First-principles data

Ag2CdSiTe4 in Fmm2, no. 42; HSE06 (remark: doubtful: a label or description may not fit the structure that was computed); a-axis lattice constant: 8.910 Å; b: 8.914 Å
LaMn4Al8 in C2/m, no. 12, substitutional Ge on the Al site (10-fold site), site fraction 1/16; r2SCAN (remark: not the ground state); a-axis lattice constant: 10.36 Å; b: 9.001 Å; lattice parameter c: 5.197 Å; average distance from the dopant site to its 10 nearest neighbors: 2.757 Å; relative change in mean atomic volume: -0.764 %
Li6S2Se in C2/m, no. 12, substitutional P on the S site, site fraction 1/8; PBEsol; a-axis lattice constant: 5.758 Å; b: 5.760 Å; lattice parameter c: 9.162 Å; average distance from the dopant site to its 8 nearest neighbors: 2.518 Å; relative change in mean atomic volume: 0.946 %
Co3CuAl4 in P4/mmm, Cd substituting for Al (13-fold site), 1 in 16; r2SCAN; a-axis lattice constant: 2.829 Å; lattice parameter c: 11.84 Å; average distance from the dopant site to its 13 nearest neighbors: 2.721 Å; relative change in mean atomic volume: 1.750 %
Pt3In2 in P63/mmc, no. 194, substitutional Ca on the Pt site, site fraction 1/24; r2SCAN; a-axis lattice constant: 5.615 Å; lattice parameter c: 14.20 Å; average distance from the dopant site to its 11 nearest neighbors: 3.029 Å; relative change in mean atomic volume: 2.526 %
Ti4In2CO in P-3m1; r2SCAN; a-axis lattice constant: 3.104 Å; lattice parameter c: 14.09 Å
Cs2LiFeCl6, (110)-oriented slab, thickness: approx. 14 Å; PBEsol (remark: not the ground state); a-axis lattice constant: 7.071 Å; b: 10.00 Å; average distance from each atom to its closest neighbor: 2.581 Å; distance between the outermost atomic planes: 13.93 Å
HfAlC2 in P4/mmm, no. 123, substitutional Sn on the Al site, site fraction 1/8; r2SCAN; a-axis lattice constant: 3.211 Å; lattice parameter c: 4.503 Å; average distance from the dopant site to its 6 nearest neighbors: 2.337 Å; relative change in mean atomic volume: 1.770 %
Sb4Te2Se in C2/m; r2SCAN+D3(BJ); a-axis lattice constant: 7.336 Å; b: 4.237 Å; lattice parameter c: 27.95 Å
Ti3AlC in Pm-3m, Sc substituting for Ti, 1 in 24; r2SCAN; a-axis lattice constant: 4.180 Å; average distance from the dopant site to its 2 nearest neighbors: 2.147 Å; relative change in mean atomic volume: 0.911 %
HfTiSi in Pnma, no. 62; r2SCAN; a-axis lattice constant: 6.846 Å; b: 3.719 Å; lattice parameter c: 8.108 Å; ρ: 8.188 g/cm3; average distance from each atom to its closest neighbor: 2.636 Å; minimum distance between any two atoms: 2.572 Å
TiSnTaSe6 in P3m1, no. 156, substitutional In on the Sn site, site fraction 1/4; r2SCAN+D3(BJ); a-axis lattice constant: 3.617 Å; lattice parameter c: 18.52 Å; average distance from the dopant site to its 6 nearest neighbors: 2.680 Å; relative change in mean atomic volume: -0.340 %
Fr2WBr6, (111) film, about 12 Å thick (on the ordered crystal's own axes); PBEsol; a-axis lattice constant: 7.557 Å; average distance from each atom to its closest neighbor: 2.791 Å; distance between the outermost atomic planes: 9.082 Å
TaMo2ReSe8 in Pmm2; r2SCAN+rVV10; a-axis lattice constant: 3.366 Å; b: 12.71 Å; lattice parameter c: 5.785 Å
Fe2MnSnN in P4/mmm, no. 123, substitutional Ga on the Sn site, 25% Ga doping; PBEsol (remark: doubtful: the cells may be in different spin or electronic states, so their differences needn't come from the stated change); a-axis lattice constant: 3.807 Å; lattice parameter c: 3.733 Å; relative change in mean atomic volume: -4.067 %
NbVMnSe4 in P1, no. 1, substitutional As on the Se site (next to 1 Mn, 1 Nb and 2 V), site fraction 1/16; PBEsol; a-axis lattice constant: 6.785 Å; b: 6.863 Å; lattice parameter c: 7.062 Å; average distance from the dopant site to its 4 nearest neighbors: 2.476 Å; relative change in mean atomic volume: -0.739 %
2H-YCuO2 in P63/mmc, no. 194, substitutional Ir on the Cu site, 12.5% Ir doping; r2SCAN; a-axis lattice constant: 3.548 Å; lattice parameter c: 11.34 Å; average distance from the dopant site to its 2 nearest neighbors: 1.885 Å; relative change in mean atomic volume: 0.886 %
Zr2Pd4ZnAl in P-3m1; r2SCAN; a-axis lattice constant: 4.282 Å; lattice parameter c: 8.570 Å
TiRh4Zn2Ga in P4/mmm, no. 123; r2SCAN; a-axis lattice constant: 4.236 Å; lattice parameter c: 6.048 Å
CaTiN2 in Pmmn, no. 59; HSE06; a-axis lattice constant: 3.659 Å; b: 3.867 Å; lattice parameter c: 7.525 Å; ρ: 3.617 g/cm3; average distance from each atom to its closest neighbor: 2.007 Å; minimum distance between any two atoms: 1.823 Å; vs lab value: a = 3.613, b = 3.937, c = 7.542 Å (293 K, diffraction, on the paper's own axes)
MoAl5 in R-3c, W substituting for Mo, 1 in 8; r2SCAN; a-axis lattice constant: 4.904 Å; lattice parameter c: 26.20 Å; average distance from the dopant site to its 12 nearest neighbors: 2.772 Å; relative change in mean atomic volume: -0.028 %
Cr4BiSe8 in R-3m, Al substituting for Cr (site 1 of 2), 1 in 8; PBEsol; a-axis lattice constant: 7.185 Å; lattice parameter c: 20.41 Å; average distance from the dopant site to its 6 nearest neighbors: 2.518 Å; relative change in mean atomic volume: 0.753 %
Sr2N2I in P-1, Na substituting for Sr, 1 in 12; r2SCAN; a-axis lattice constant: 4.286 Å; b: 7.029 Å; lattice parameter c: 8.137 Å; average distance from the dopant site to its 5 nearest neighbors: 2.777 Å; relative change in mean atomic volume: -0.134 %
ScTiAg4 in P4/mmm, no. 123; r2SCAN; a-axis lattice constant: 3.463 Å; lattice parameter c: 8.866 Å
PbCdS2 in Cm, no. 8; r2SCAN; a-axis lattice constant: 21.01 Å; b: 4.035 Å; lattice parameter c: 6.999 Å; β (conventional cell): 109.5 degrees
Ti3Co2 in P4/mmm, no. 123, substitutional Ni on the Co site (13-fold site), site fraction 1/16; PBEsol; a-axis lattice constant: 2.946 Å; lattice parameter c: 15.48 Å; average distance from the dopant site to its 13 nearest neighbors: 2.704 Å; relative change in mean atomic volume: 0.195 %
Hf4PdGa in P4/mcc, Au substituting for Pd, 1 in 4; r2SCAN; a-axis lattice constant: 6.663 Å; lattice parameter c: 5.324 Å; average distance from the dopant site to its 10 nearest neighbors: 2.828 Å; relative change in mean atomic volume: 0.634 %
TaVAl6 in P4/mmm, no. 123; r2SCAN; a-axis lattice constant: 3.792 Å; lattice parameter c: 8.369 Å
V3Cr4 in R-3, no. 148; r2SCAN; a-axis lattice constant: 10.80 Å; lattice parameter c: 4.997 Å
Fe11Si5 in Pm-3m, no. 221, substitutional In on the Fe site (next to 3 Fe and 5 Si), 9.09% In doping; r2SCAN; a-axis lattice constant: 5.761 Å; average distance from the dopant site to its 8 nearest neighbors: 2.664 Å; relative change in mean atomic volume: 12.71 %
SrCa2Cu2 in Cc, no. 9; r2SCAN; a-axis lattice constant: 4.230 Å; b: 22.60 Å; lattice parameter c: 6.239 Å
D019 MoCo3, substitutional Ge on the Co site, site fraction 1/18; PBEsol; a-axis lattice constant: 5.063 Å; lattice parameter c: 4.055 Å; average distance from the dopant site to its 12 nearest neighbors: 2.548 Å; relative change in mean atomic volume: 1.382 %